| Compound | Symmetry | Case | Theory | Remark | Highest zone-center phonon [cm⁻¹] | experimental value |
|---|---|---|---|---|---|---|
| MgHg<sub>2</sub>Cl<sub>6</sub> | C2/m, monoclinic | - | HSE06+D3(BJ) | without LO-TO splitting | 296 | - |
| In<sub>4</sub>GaP<sub>3</sub>Sb<sub>2</sub> | R3m, rhombohedral | - | r2SCAN | without LO-TO splitting | 321 | - |
| BiN<sub>2</sub>F<sub>5</sub> | Immm, orthorhombic | shear strain of +2.4% between the [010] and [100] directions | HSE06+D3(BJ) | doubtful: the cell may not be fully relaxed; without LO-TO splitting | 2476 | - |
| quaternary Heusler MnCoNiSn | - | ε<sub>biax</sub> = -0.5% in the (001) plane | r2SCAN | without LO-TO splitting | 238 | - |
| Pb4Cd2Se5Te | P-3m1 | - | PBEsol | without LO-TO splitting | 152 | - |
| Al<sub>2</sub>AsSbO<sub>8</sub> | Cmmm, orthorhombic | - | MACE-MPA-0 (machine-learned potential) | without LO-TO splitting | 787 | - |
| Cd<sub>4</sub>S<sub>3</sub>Te | Cm, monoclinic | uniaxial [100] strain of -1.5%, laterally clamped | PBEsol | without LO-TO splitting | 285 | - |
| VMo | P4/nmm | - | optPBE-vdW | without LO-TO splitting | 312 | - |
| Ga<sub>4</sub>C<sub>3</sub> | R-3m, rhombohedral | ε<sub>biax</sub> = +0.8% in the (0001) plane | PBEsol | without LO-TO splitting | 675 | - |
| LaHfN<sub>2</sub>I | P2<sub>1</sub>/m, monoclinic | at a pressure of 2 GPa | r2SCAN | without LO-TO splitting | 681 | - |
| GeSi8C | R3m | - | PBEsol | without LO-TO splitting | 721 | - |
| TaW<sub>2</sub>N<sub>3</sub> | Cm, monoclinic | - | PET-MAD-S 1.6 (machine-learned potential) | without LO-TO splitting | 516 | - |
| B19 MoIr | - | uniaxial [001] strain of -3%, laterally clamped | HSE06 | without LO-TO splitting | 255 | - |
| BeZn<sub>2</sub>S<sub>3</sub> | Imm2, orthorhombic | - | PBEsol | without LO-TO splitting | 545 | - |
| Ti<sub>4</sub>GaAlN<sub>2</sub> | P-6m2, hexagonal | - | PBEsol | without LO-TO splitting | 617 | - |
| GaN | P42/mnm | at 12 GPa | PBEsol | without LO-TO splitting | 785 | GaN (F-43m) at ambient pressure: highest zone-centre phonon = 552 cm⁻¹ |
| Sc4PSb3 | Cmmm | - | r2SCAN | without LO-TO splitting | 274 | - |
| YCuIn | C2/m | - | PBEsol | without LO-TO splitting | 196 | - |
| V<sub>4</sub>Si<sub>3</sub>GeS<sub>4</sub> | I-42m, tetragonal | - | r2SCAN+rVV10 | without LO-TO splitting | 515 | - |
| Ta<sub>2</sub>NbAl<sub>9</sub> | Fmmm, orthorhombic | - | PBEsol | without LO-TO splitting | 381 | - |
| Heusler MnCo<sub>2</sub>Ge | - | ε<sub>biax</sub> = -4.5% in the (001) plane, all other strains zero | HSE06 | without LO-TO splitting | 325 | - |
| Ga<sub>2</sub>Te<sub>5</sub> | I4/m, tetragonal | uniaxially strained by +1.5% along [100] | HSE06 | without LO-TO splitting | 237 | - |
| In<sub>2</sub>Ga<sub>2</sub>AlAs<sub>5</sub> | I-4m2, tetragonal | with the lattice vectors of In<sub>2</sub>Ga<sub>2</sub>AlSb<sub>5</sub> | PET-OMAD-S (machine-learned potential) | without LO-TO splitting | 288 | - |
| KNaSnF<sub>6</sub> | P312, trigonal | - | r2SCAN | without LO-TO splitting | 561 | - |